DFT results

Calculations on CaAgAuSiTe3Se (P1) with WC yield a theoretical band gap of 1.1 eV.

Calculations on Zn2SSe (Cm) with HSE06 yield a theoretical band gap of 2.6 eV.

Calculations on C6H11Cl3O2 (P21/c) with HSE06+D3 yield a theoretical band gap of 7.2 eV.

With TM, we obtain for Ni3P2 (P-4m2) (+3% uniaxial strain along [100]) a theoretical band gap of 0.0 eV.

With HSE06, we obtain for Cs2BaIrO4 (I-4m2) (remark: not the ground state) a theoretical band gap of 2.3 eV.

Calculations on Fe2Co5Ni5 (C2/m) with PBEsol yield a theoretical band gap of 0.0 eV.

With rMS-RPBEl, we obtain for Ge3Si2C (P3m1) (at 4 GPa) a theoretical band gap of 0.0 eV.

With OFR2, we obtain for Zr2Ir3CuSi4 (P-4m2) a theoretical band gap of 0.0 eV.

With r²SCANh, we obtain for ZrSnS2Se2 (Cm) (-3% biaxial strain in the (010) plane) a theoretical band gap of 0.6 eV.

With HSE06, we obtain for Hf5AgIn4 (P4/mmm) a theoretical band gap of 0.0 eV.

With HSE06, we obtain for lanthanum arsenate (LaAsO4) (I41/amd) a theoretical band gap of 6.1 eV.

Calculations on C12H8AuN5O3 (C2) with LDA yield a theoretical band gap of 1.3 eV.

With HISS, we obtain for hexagonal MnNiSi (at 3 GPa) a theoretical band gap of 0.0 eV.

Calculations on barium zirconate (BaZrO3) (I4/mcm) (+4.5% shear strain between [110] and [001]) with DD-PBE0 yield a theoretical band gap of 4.9 eV. When unstrained BaZrO3 (cubic perovskite, Pm-3m) is measured, the band gap is 5.3 eV.

Calculations on NbWRuNi5 (Pmm2) (-3% biaxial strain in the (001) plane, other dimensions held) with r2SCAN yield a theoretical band gap of 0.0 eV.

With HSE06, we obtain for beta-lithium orthotantalate (-3% uniaxial strain along [100], other dimensions held) a theoretical band gap of 6.2 eV. In experiments on unstrained Li3TaO4 (C2/c), the smallest direct gap is 4.85 eV (diffuse reflectance).